According to DFT (LDA), Fe2Ni3 in Immm has a magnetic moment of 1.42 μ_B/atom. When Fe0.4Ni0.6 (alloy, Fm-3m) is measured, the saturation moment per atom is 1.5 μB (magnetisation). According to hybrid DFT (HSE06), a sheet of SnGeS2Se2 has an EA of 5.46 eV. At the DFT (PBEsol) level, a N atom occupying a S lattice site in B1 SrS (1 in 27) shows a total spin magnetic moment of the cell of 1 μ_B and a maximum local spin moment of 0.768 μ_B. At the HSE06@PBE level, a (001)-oriented surface of PtSiS in P2$_1$3 (11.7 Å film) shows an ionization energy of 6.02 eV. At the PBE+D3(BJ) level, a sheet of GaS in R$\bar{3}$m (2 layers) shows an EA of 3.96 eV. At the MEAM (force field) level, Cu shows a bulk modulus B of 142 GPa. As measured, it has a bulk modulus of 131 GPa (approximate). At the SevenNet-0 (machine-learned potential) level, In substituting for Cd (site 4 of 4) in Cd2HgTe3 in Pm (1 in 8) shows a substitution energy E$_{sub}$ of 0.17 eV. At the DFT (PBE) level, a neutral N vacancy in rock-salt GaN in Fm-3m (32-atom cell) shows an average outward movement of the atoms coordinating the defect site of 0.028 Å and a maximum displacement of a host atom from its unrelaxed position of 0.028 Å. According to DFT (PBEsol), a (0001)-oriented surface of D019 SnNi$_3$ (8.4 Å film) has an average distance from each atom to its closest neighbor of 2.511 Å, a film thickness measured between the outermost atomic centers of 6.624 Å and a shortest interatomic distance of 2.480 Å. According to PET-OMat-S (machine-learned potential), a neutral C vacancy (site 2 of 3) in Nb2Si3C5 in Cm (30-atom cell, from the pure elements) has a defect formation energy of 0.83 eV. At the optB88-vdW level, a (110)-oriented surface of NbAs in I4$_1$md (3.6 Å film) (remark: doubtful: it includes the strain energy of another functional's geometry) shows a surface energy per unit area of 1.76 J/m². According to rev-vdW-DF2, a vanadium atom occupying a Mo lattice site in MoO$_3$-II in P2$_1$/m (1 in 8) has a unit-cell edge length a of 3.847 Å, a unit cell dimension b of 3.699 Å, a unit-cell parameter c of 7.314 Å, an avg. dopant–NN distance (4 neighbors) of 1.796 Å and a ΔV$_{atom}$/V$_{atom}$ of -0.697 %.